Computed values

* ordered InTe0.5S0.5 (Ima2): DFT-PBE heat of formation -0.34 eV atom⁻¹
* HfCrN2 (P-6), on the lattice of HfMoN2: DFT (r2SCAN) computed band gap 0.00 eV
* HgGeBr5Cl, sheet: LAK computed smallest direct gap 2.097 eV
* Ga2NP (P-6m2): rev-vdW-DF2 heat of formation 0.35 eV atom⁻¹
* CuPt-ordered InSb0.5As0.5, -2.4% biaxial strain in the (0001) plane: DFT (r2SCAN) (remark: doubtful) average DOS within approximately ±0.2 eV of the Fermi level 0.016 states/eV per atom
* Ga2PAs (Pmn21): SCAN heat of formation -0.40 eV atom⁻¹
* Ni3PdSi4 (Pm), +1.2% uniaxial strain along [010]: MACE-MPA-0 (machine-learned potential) elastic strain energy 0.352 meV atom⁻¹, uniaxial stress (tension positive) 0.734 GPa
* GaVS4 (Cmcm), +0.8% biaxial strain in the (001) plane: DFT-PBEsol unit-cell parameter a 6.884 Å, lattice parameter b 10.09 Å, lattice constant c 7.071 Å, ρ_calc 3.365 g/cm3, mean distance to the closest neighbouring atom 2.182 Å, shortest V–neighbor distance in the first coordination shell 2.072 Å
* FeCo2Ni (Pmmm): DFT-PBE total magnetic moment per atom 1.58 μB/atom
* TiSiC2 (R3m): DFT-PBE heat of formation -0.12 eV atom⁻¹
* La3Tl (Pm-3m), +2.4% biaxial strain in the (001) plane: CHGNet 0.3.0 (machine-learned potential) atomic volume 33.0 Å³ per atom; vs experiment: unstrained La3Tl (Pm-3m): volume = 33.75 Å³/atom (diffraction)
* Ca2F3Cl (R3m), at 2 GPa: DFT-PBE unit-cell parameter a 3.861 Å, lattice constant c 23.35 Å, ρ_calc 2.853 g/cm3, mean distance to the closest neighbouring atom 2.363 Å, shortest Ca–neighbor distance in the first coordination shell 2.245 Å, largest Ca–ligand distance in the first coordination shell 2.529 Å
* ordered HfNiGe0.5Si1.5 (Pm): SevenNet-l3i5 (machine-learned potential) (remark: doubtful: it relaxed to a cell whose proportions differ from the given one's by over 8%; without LO-TO splitting) highest-frequency Γ mode without LO–TO splitting 375 cm-1
* Y2PdInGe4 (P4/mmm): PET-OMAD-S (machine-learned potential) (remark: without LO-TO splitting) highest-frequency Γ mode without LO–TO splitting 217 cm-1
* BaCa2F6 (P-3m1), +1.6% biaxial strain in the (0001) plane: HSE06@PBE computed smallest direct gap 8.954 eV
* ordered Ga0.625Al0.375N (P3m1): DFT-PBEsol harmonic mean of the directional hole effective masses 0.682 m₀